Compound  Space group  Theory  Remark  Maximum zone-center phonon frequency (no LO-TO splitting) [1/cm]  expt.
MgSiO$_3$  C2/m  rigid-ion Morse (force field)  without LO-TO splitting  983  MgSiO3 (R-3): highest zone-centre phonon 802 cm⁻¹ (powder, 293 K, Raman spectroscopy)
ordered MnSe$_{0.5}$Te$_{0.5}$  R3m  GGA-PBEsol  not the ground state; without LO-TO splitting  224  -
ScNbB$_2$  Pmn2$_1$  MACE-MPA-0 (machine-learned potential)  without LO-TO splitting  601  -
W$_5$Re$_2$  C2/m  PET-OMat-S (machine-learned potential)  without LO-TO splitting  207  -
Sn$_3$S$_2$Se$_4$  C2/m  LDA  without LO-TO splitting  294  -
FeCo$_2$Pt  Pmmm  MACE-MPA-0 (machine-learned potential)  without LO-TO splitting  205  -
HfTa$_2$C$_3$  P$\bar{3}$m1  GGA-PBE  without LO-TO splitting  648  -
GaAlB$_2$N$_4$  Cm  PET-OMat-S+D3(BJ) (machine-learned potential)  without LO-TO splitting  1016  -
YScInN$_3$  P3m1  GGA-PBEsol  without LO-TO splitting  587  -
WMoGeSi$_3$  Amm2  PET-MAD-S 1.6 (machine-learned potential)  without LO-TO splitting  412  -
ordered TaAs$_{0.5}$P$_{0.5}$  Imm2  GGA-PBE  without LO-TO splitting  376  -
GaAlNP  R3m  LDA  without LO-TO splitting  675  -
Li$_4$NF  I4$_1$/a  PET-MAD-S 1.6 (machine-learned potential)  without LO-TO splitting  665  -
TiW$_4$  Fmmm  EAM (force field)  without LO-TO splitting  272  -
ZnGe$_2$SiTe$_2$  R3m  LDA  without LO-TO splitting  385  -
PdNiGeSi  Pmn2$_1$  MACE-MPA-0 (machine-learned potential)  without LO-TO splitting  307  -
Ta$_2$TiVC$_4$  C2/m  PET-OMAD-S (machine-learned potential)  without LO-TO splitting  710  -
Hf$_2$TiC$_3$  Immm  SevenNet-l3i5 (machine-learned potential)  without LO-TO splitting  658  -
FeW$_3$  Fm$\bar{3}$m  EAM (force field)  without LO-TO splitting  228  -
PtPdCu$_2$  C2/m  GGA-PBE  without LO-TO splitting  233  -
CoNiB  Ima2  PET-OMat-S (machine-learned potential)  without LO-TO splitting  505  -
In2Ga2AlAs5  R3m  GGA-PBE  without LO-TO splitting  351  -
NbW$_2$CrP$_2$  P4mm  GGA-PBE  without LO-TO splitting  360  -
TaNb3O8  Cmmm  MACE-MPA-0 (machine-learned potential)  without LO-TO splitting  628  -
LiScTe$_4$  P2$_1$/c  GGA-PBEsol  without LO-TO splitting  289  -
GaAl2As2Sb  Cm  GGA-PBE  without LO-TO splitting  342  -
HfTiNbN$_3$  Imm2  PET-OMat-S (machine-learned potential)  without LO-TO splitting  589  -
Ba2AlAs  Amm2  GGA-PBE  without LO-TO splitting  232  -
CoPtNi  P3m1  SevenNet-l3i5 (machine-learned potential)  without LO-TO splitting  294  -
ordered MoAs$_{0.5}$P$_{0.5}$  Pmn2$_1$  GGA-PBEsol  without LO-TO splitting  398  -
Al$_2$CS  R3m  PET-OMAD-S (machine-learned potential)  without LO-TO splitting  727  -
ordered Ga$_{0.8}$Al$_{0.2}$Bi  Imm2  GGA-PBEsol  without LO-TO splitting  277  -